Calculated properties

| crystal | space group | functional | bulk modulus [GPa] | experiment |
|---|---|---|---|---|
| TiMgO₃ | #63 | DFT (PBEsol) | 180 | TiMgO3 (R-3): bulk modulus 161 GPa (single crystal, high-pressure single-crystal X-ray diffraction) |
| rock-salt AlSb | - | DFT (PBEsol) | 68 | AlSb (zincblende, F-43m): bulk modulus 58 GPa |